DFT results

Formula & Symmetry & Functional & Result & measured \\
\hline
CsRbLiInCl6 & #160 & r2SCAN & volumetric mass density 3.342 g/cm³; mean nearest-neighbour distance 2.747 angstrom; unit-cell parameter a 7.259 angstrom; c lattice constant 36.11 angstrom; average distance from Cs to its 12 nearest neighbors 3.662 angstrom; average distance from Rb to its 12 nearest neighbors 3.659 angstrom & - \\
ordered AgAl0.25In0.75Te2 & #5 & r2SCAN & volumetric mass density 5.701 g/cm³; mean nearest-neighbour distance 2.748 angstrom; unit-cell parameter a 9.169 angstrom; b-axis length 12.64 angstrom; c lattice constant 9.167 angstrom; interaxial angle β in the conventional cell 90.01 ° & - \\
Sc2Hf2CuAg3 & #107 & PBEsol & volumetric mass density 9.360 g/cm³; mean nearest-neighbour distance 2.845 angstrom; unit-cell parameter a 4.599 angstrom; c lattice constant 13.99 angstrom; average distance from Cu to its 14 nearest neighbors 3.059 angstrom; average distance from Ag to its 14 nearest neighbors 3.087 angstrom & - \\
AlIn4GaN6 & #8 & PBEsol & volumetric mass density 6.436 g/cm³; mean nearest-neighbour distance 1.996 angstrom; unit-cell parameter a 5.894 angstrom; b-axis length 10.23 angstrom; c lattice constant 5.480 angstrom; interaxial angle β in the conventional cell 90.06 ° & - \\
ordered Al1.5Ga0.5O3 & #6 & PBEsol & volumetric mass density 4.386 g/cm³; mean nearest-neighbour distance 1.875 angstrom; unit-cell parameter a 5.286 angstrom; b-axis length 3.043 angstrom; c lattice constant 6.068 angstrom; interaxial angle β in the conventional cell 106.9 ° & - \\
Pb4Hf2ZrSnO12 & #38 & PBEsol & volumetric mass density 9.355 g/cm³; mean nearest-neighbour distance 2.128 angstrom; unit-cell parameter a 8.212 angstrom; b-axis length 8.213 angstrom; c lattice constant 8.357 angstrom; average distance from Zr to its 6 nearest neighbors 2.086 angstrom & - \\
W2HfMoS4Se4 & Pm & r2SCAN+D3(BJ) & volumetric mass density 7.533 g/cm³; mean nearest-neighbour distance 2.463 angstrom; unit-cell parameter a 6.559 angstrom; b-axis length 3.314 angstrom; c lattice constant 11.44 angstrom; interaxial angle β in the conventional cell 105.7 ° & - \\
Ni3RhCu2Al2 & #42 & PBEsol & volumetric mass density 8.086 g/cm³; mean nearest-neighbour distance 2.508 angstrom; unit-cell parameter a 5.248 angstrom; b-axis length 7.103 angstrom; c lattice constant 10.14 angstrom; average distance from Ni to its 12 nearest neighbors 2.553 angstrom & - \\
VMoCo2Ni2 & #5 & PBE & volumetric mass density 8.970 g/cm³; mean nearest-neighbour distance 2.518 angstrom; unit-cell parameter a 4.415 angstrom; b-axis length 7.687 angstrom; c lattice constant 4.411 angstrom; interaxial angle β in the conventional cell 109.1 ° & - \\
ordered MgZnSi0.5Ge0.5O4 & #44 & PBEsol & volumetric mass density 4.891 g/cm³; mean nearest-neighbour distance 1.821 angstrom; unit-cell parameter a 5.773 angstrom; b-axis length 5.847 angstrom; c lattice constant 8.209 angstrom; average distance from Si to its 4 nearest neighbors 1.678 angstrom & - \\
LaYSc2O6 & #146 & PBEsol & volumetric mass density 4.817 g/cm³; mean nearest-neighbour distance 2.135 angstrom; unit-cell parameter a 5.775 angstrom; c lattice constant 14.81 angstrom; average distance from Y to its 6 nearest neighbors 2.287 angstrom; average distance from La to its 6 nearest neighbors 2.401 angstrom & - \\
SnGe & I-4m2 & PBEsol & volumetric mass density 7.046 g/cm³; mean nearest-neighbour distance 2.833 angstrom; average distance from Sn to its 6 nearest neighbors 2.897 angstrom; average distance from Ge to its 6 nearest neighbors 2.897 angstrom & - \\
Nb5TeSeS2 & #8 & PBEsol & volumetric mass density 7.546 g/cm³; mean nearest-neighbour distance 2.545 angstrom; unit-cell parameter a 13.59 angstrom; b-axis length 3.391 angstrom; c lattice constant 9.422 angstrom; interaxial angle β in the conventional cell 131.8 ° & - \\
NiCuAg & Cmcm & PBEsol & volumetric mass density 9.942 g/cm³; mean nearest-neighbour distance 2.538 angstrom; unit-cell parameter a 3.625 angstrom; b-axis length 11.31 angstrom; c lattice constant 3.748 angstrom; average distance from Cu to its 12 nearest neighbors 2.651 angstrom & - \\
Pt6SeS5Te6 & #157 & r2SCAN+D3(BJ) & volumetric mass density 9.485 g/cm³; mean nearest-neighbour distance 2.561 angstrom; unit-cell parameter a 6.635 angstrom; c lattice constant 9.990 angstrom; average distance from S to its 3 nearest neighbors 2.467 angstrom; average distance from Se to its 3 nearest neighbors 2.553 angstrom & - \\
Y5InN6 & C2/m & PBE & volumetric mass density 6.144 g/cm³; mean nearest-neighbour distance 2.416 angstrom; unit-cell parameter a 17.81 angstrom; b-axis length 3.454 angstrom; c lattice constant 5.980 angstrom; interaxial angle β in the conventional cell 109.0 ° & - \\
face-centered tetragonal indium & - & PBEsol & volumetric mass density 7.457 g/cm³; mean nearest-neighbour distance 3.253 angstrom & density = 7.31 g/cm³ (A6, 298 K) \\
Al2InGa3As6 & #157 & PBEsol & volumetric mass density 4.863 g/cm³; mean nearest-neighbour distance 2.463 angstrom; unit-cell parameter a 6.999 angstrom; c lattice constant 6.661 angstrom; average distance from In to its 4 nearest neighbors 2.614 angstrom; average distance from Al to its 4 nearest neighbors 2.443 angstrom & - \\
Li3TlSe3 & #221 & PBEsol & volumetric mass density 4.587 g/cm³; mean nearest-neighbour distance 2.755 angstrom; unit-cell parameter a 5.510 angstrom; average distance from Se to its 6 nearest neighbors 2.755 angstrom & - \\
zircon-type BTaO4 & - & PBE & volumetric mass density 7.795 g/cm³; mean nearest-neighbour distance 1.578 angstrom; unit-cell parameter a 6.280 angstrom; c lattice constant 5.526 angstrom; average distance from Ta to its 8 nearest neighbors 2.087 angstrom & density = 7.86 g/cm³ (behierite), a = 6.213, c = 5.486 Å (diffraction) \\
brunogeierite (GeFe2O4) & - & PBEsol & volumetric mass density 5.682 g/cm³; mean nearest-neighbour distance 1.875 angstrom; unit-cell parameter a 8.342 angstrom; average distance from Ge to its 4 nearest neighbors 1.786 angstrom & density = 5.55 g/cm³ (spinel), a = 8.411 Å (spinel, normal spinel) \\
ordered Sn0.5Si0.5O2 & #4 & PBEsol & volumetric mass density 3.994 g/cm³; mean nearest-neighbour distance 1.749 angstrom; unit-cell parameter a 5.316 angstrom; b-axis length 4.219 angstrom; c lattice constant 7.816 angstrom; interaxial angle β in the conventional cell 90.03 ° & - \\
Sr4Al3GaGe4 & P-6m2 & r2SCAN & volumetric mass density 4.326 g/cm³; mean nearest-neighbour distance 2.790 angstrom & - \\
Cs2SnBrCl5 & #107 & PBEsol & volumetric mass density 3.748 g/cm³; mean nearest-neighbour distance 2.743 angstrom; unit-cell parameter a 7.421 angstrom; c lattice constant 10.32 angstrom; mean nearest-neighbor distance dNN(Cl) 2.454 angstrom; mean nearest-neighbor distance dNN(Br) 2.607 angstrom & - \\